DFT results

* tetragonal ThScAu2InSn [I-4]: r2SCAN modulus of rigidity 41 GPa, Young's modulus E 108 GPa
* CuO [P42/m]: HSE06 calculated energy band gap 2.7 eV
* orthorhombic Al4CON2 [Pmn21]: r2SCAN formation enthalpy -1.5 eV atom⁻¹
* monoclinic As2O5 [C2/c]: r2SCAN+rVV10 average volume per atom 11 A^3/atom [observed: As2O5 (P212121): volume 12.07 Å³/atom (diffraction)]
* monoclinic Mg2(CH2O2N)(BO3) [C2], (100) surface plane: r2SCAN+rVV10 ionization potential 6.5 eV
* cubic CdF2: the relaxation of a second structure type (r2SCAN) ΔEg^DFT (initial phase → rutile phase) -0.22 eV, ΔV/V_initial (initial phase → rutile phase) 17.0 %
* BaNi3Se4 [P2]: r2SCAN magnetic moment per atom 0.0 μB per atom
* rhombohedral ordered Sn0.25Si0.75 [R-3m]: r2SCAN ρ 3.58 g cm⁻³, energy relative to the most stable decomposition products 123 meV/atom, cohesive energy of the solid 4.19 eV atom⁻¹
* Mn4Ni3Ga [P4/mmm]: r2SCAN magnetic moment per atom 2.2 μB per atom
* hexagonal WSi [P-6m2]: HSE06 with spin-orbit coupling HSE06+SOC band gap 0.00 eV
* orthorhombic LaBO3: r2SCAN r2SCAN electronic dielectric constant 3.58
* tetragonal MnFe3N4 [I-42m]: r2SCAN (remark: the magnetic order is undecided) maximum local magnetic moment 3.15 μ_B, volume magnetization μ0M 0.11 T, unsigned degree of spin polarisation at EF 63 %, E(lowest non-FM order) − E(FM) -231 meV per magnetic atom
* monoclinic YWN3 [Cc]: r2SCAN calculated energy band gap 2.6 eV
* monoclinic NaNi4O8(10-1) surface [C2/m]: r2SCAN WF 5.7 eV
* triclinic MgAg4Bi2 [P-1]: r2SCAN+rVV10 magnetic moment per atom 0.0 μB per atom
* triclinic CrTiF8 [P-1]: r2SCAN+U+rVV10 (remark: the magnetic order is undecided) maximum local magnetic moment 1.56 μ_B, volume magnetization μ0M 0.06 T, E(lowest non-FM order) − E(FM) -2 meV per magnetic atom
* triclinic NbS4 [P-1], spin-paired calculation: r2SCAN+rVV10 average volume per atom 24 A^3/atom
* trigonal Er(OH)Se [P3m1]: r2SCAN+rVV10 average volume per atom 14 A^3/atom
* orthorhombic SrYO2 [Pca21]: r2SCAN ρ 4.08 g cm⁻³, cohesive energy of the solid 6.00 eV atom⁻¹, density of states at the Fermi level 0.114 per eV per atom
* rhombohedral ZrNbMn4(01-15) surface [R3m]: r2SCAN+rVV10 specific surface energy 2.4 J/m^2
* cubic Ti2ReIr [Fm-3m]: r2SCAN formation enthalpy -0.8 eV atom⁻¹
* ZrNb2O7 [P21/c]: r2SCAN+rVV10 average volume per atom 12 A^3/atom
* rhombohedral MnV2S3 [R-3c]: PBEsol+DMFT at 600 K percentage of magnetic-ion-derived states at the poorer edge of the DMFT gap Eg, reported as 0 if Eg is zero or set by a wide band 67 %
* trigonal Co2AlSi2 [P3m1]: r2SCAN formation enthalpy -0.5 eV atom⁻¹